{"formula": "monoclinic C₆H₅NTe₃", "sg": "P2₁/m", "case": "at 1 GPa", "xc": "rVV10", "remark": "doubtful", "electronic density of states near the Fermi level (within about 0.4 eV) [states/eV per atom]": 0.160}
{"formula": "Ba2Ti2SnO8", "sg": "C2/m", "xc": "LC-ωPBE", "remark": "without LO-TO splitting", "highest phonon wavenumber at q = 0 (without LO–TO splitting) [cm^-1]": 701}
{"formula": "monoclinic ordered RhI₂.₅Br₀.₅", "sg": "Cm", "xc": "r2SCAN+rVV10", "average electron effective mass [m_0]": 0.88}
{"formula": "orthorhombic LaMnSi₂", "sg": "Cmcm", "xc": "DFT (PBEsol)", "incompressibility [GPa]": 116}
{"formula": "monoclinic Cl", "sg": "P2₁/c", "xc": "rev-vdW-DF2", "calculated lowest direct band-gap energy E_dir [eV]": 1.938}
{"formula": "rhombohedral ZnAlSbSe", "sg": "R3m", "xc": "hybrid DFT (HSE06)", "average electron effective mass [m_0]": 0.14}
{"formula": "Bi2O2S", "sg": "Pnnm", "case": "+1.5% biaxial strain in the (100) plane, other dimensions held", "xc": "DFT (r2SCAN)", "remark": "doubtful", "m_h* (harmonic average over directions) [m_0]": 0.920}
{"formula": "rhombohedral InTlF₆", "sg": "R3̄", "xc": "B1WC", "calculated E_gap [eV]": 4.29}
{"formula": "rhombohedral Mg₂ZrPbO₆", "sg": "R3", "case": "+3% biaxial strain in the (0001) plane", "xc": "HSE06+BSE", "binding energy of the first direct exciton [eV]": 0.564, "lowest bright exciton energy [eV]": 3.119, "n(589 nm) with excitonic effects": 2.269}
{"formula": "In4Ga2Te3Se3", "sg": "P3m1", "case": "-2.4% biaxial strain in the (0001) plane", "xc": "rev-vdW-DF2", "volume [Å^3/atom]": 30.2}
{"formula": "monoclinic ordered BeGeP₀.₅Sb₀.₅As", "sg": "Pm", "case": "P1 order with 50% unlike pairs", "xc": "DFT (PBEsol)", "remark": "doubtful: it relaxed to a cell whose proportions differ from the given one's by over 8%", "ΔE relative to the C2 configuration [meV per atom]": 50.15}
{"formula": "tetragonal BaLaRu₂O₆", "sg": "P4/mmm", "xc": "DFT-LDA", "calculated E_gap [eV]": 0.00}
{"formula": "monoclinic In₆AlAs₂Sb₅", "sg": "Cm", "xc": "B1WC", "calculated lowest direct band-gap energy E_dir [eV]": 0.369}
{"formula": "tetragonal Ta₄AlPb", "sg": "I422", "xc": "DFT (r2SCAN)", "volumetric mass density [g/cm3]": 14.19, "mean nearest-neighbour distance [Å]": 2.717, "lattice constant a [Å]": 6.463, "cell length c [Å]": 5.368, "average nearest-neighbor distance at the 10-coordinate Pb site [Å]": 2.780}
{"formula": "monoclinic Cu₃AgCd₂Si₂S₈", "sg": "C2", "xc": "hybrid DFT (HSE06)", "average nearest-neighbor distance at the 4-coordinate S site [Å]": 2.367}
{"formula": "cubic CsPbBr₃", "sg": "Pm3̄m", "xc": "DFT (PBEsol)", "incompressibility [GPa]": 21, "experimental value": "CsPbBr3 (orange 3D perovskite, Pnma): bulk modulus 15 GPa (single crystal, high-pressure single-crystal XRD)"}
{"formula": "orthorhombic Ag₃CuAl₄", "sg": "Pmmm", "xc": "MS2", "electronic density of states near the Fermi level (within about 0.2 eV) [states/eV per atom]": 0.350}
{"formula": "SiS2", "sg": "C2221", "xc": "DFT (PBEsol)", "average electron effective mass [m_0]": 0.87}
{"formula": "Y2C3N6", "sg": "C2/m", "case": "-1.2% biaxial strain in the (001) plane", "xc": "hybrid DFT (HSE06)", "calculated E_gap [eV]": 3.53}
{"formula": "rhombohedral Ni₄CoCu₃O₈", "sg": "R3̄m", "xc": "DFT (r2SCAN)", "electronic density of states near the Fermi level (within about 0.4 eV) [states/eV per atom]": 0.641, "spin polarization near E_F [%]": -38.27, "largest local magnetic moment (spin contribution) [μB]": 1.084}
{"formula": "Cu2CdGeTe4", "sg": "I-42m", "case": "+1.2% biaxial strain in the (001) plane", "xc": "DFT (r2SCAN)", "volume [Å^3/atom]": 28.9}
{"formula": "La2LuNiAl3Ge2", "sg": "Amm2", "xc": "DFT (PBEsol)", "electronic density of states near the Fermi level (within about 0.2 eV) [states/eV per atom]": 0.491}
{"formula": "C7H7IN2S", "sg": "P-1", "case": "at 2 GPa", "xc": "r2SCAN+D4", "average electron effective mass [m_0]": 2.40}
{"formula": "rhombohedral GeSn₆C", "sg": "R3m", "case": "at 2 GPa", "xc": "PET-OMat-S (machine-learned potential)", "volume [Å^3/atom]": 29.2}
{"formula": "tetragonal ScHfGa", "sg": "P4/nmm", "xc": "DFT (r2SCAN)", "ΔE_f [eV/atom]": -0.43}
{"formula": "trigonal Cs₂Li₄MoO₆", "sg": "P3̄m1", "xc": "hybrid DFT (HSE06)", "volumetric mass density [g/cm3]": 4.716, "mean nearest-neighbour distance [Å]": 2.129, "lattice constant a [Å]": 5.927, "cell length c [Å]": 5.619, "average nearest-neighbor distance at the 6-coordinate Mo site [Å]": 1.914}
{"formula": "triclinic C₆H₈N₁₀O₁₀", "sg": "P1̄", "case": "-1.6% biaxial strain in the (010) plane", "xc": "r2SCAN+D3(BJ)", "volume [Å^3/atom]": 9.7, "experimental value": "unstrained C6H8N10O10 (P-1): volume 10.11 Å³/atom (173 K, diffraction)"}
{"formula": "monoclinic C₁₄H₈S₆", "sg": "P2₁/c", "case": "at 3 GPa", "xc": "PBEsol+D3(BJ)", "m_h* (harmonic average over directions) [m_0]": 1.834}
{"formula": "cubic TaSb", "sg": "P2₁3", "xc": "PET-OMat-S (machine-learned potential)", "isotropic shear modulus μ (Hill approximation) [GPa]": 50.73, "modulus of elasticity (Hill average) [GPa]": 135.6, "elastic constant C11 [GPa]": 195.9, "elastic constant C12 [GPa]": 109.4, "elastic constant C44 [GPa]": 56.41, "Poisson's ratio ν_H in the Hill approximation": 0.337}
{"formula": "rhombohedral ordered ZnIn₁.₅Al₀.₅O₄", "sg": "R3̄m", "xc": "DFT (PBEsol)", "volume [Å^3/atom]": 11.9}
{"formula": "orthorhombic SnGe₆Se₃S₂Te₂", "sg": "Imm2", "case": "at 2 GPa", "xc": "DFT (r2SCAN)", "longest center-to-vertex distance in the S coordination polyhedron [Å]": 3.134, "ΔV/V_0 [%]": -5.091}
{"formula": "monoclinic ordered Ge₁.₅Si₁.₅N₄", "sg": "C2", "xc": "GW (G0W0@r2SCAN)", "calculated lowest direct band-gap energy E_dir [eV]": 5.126}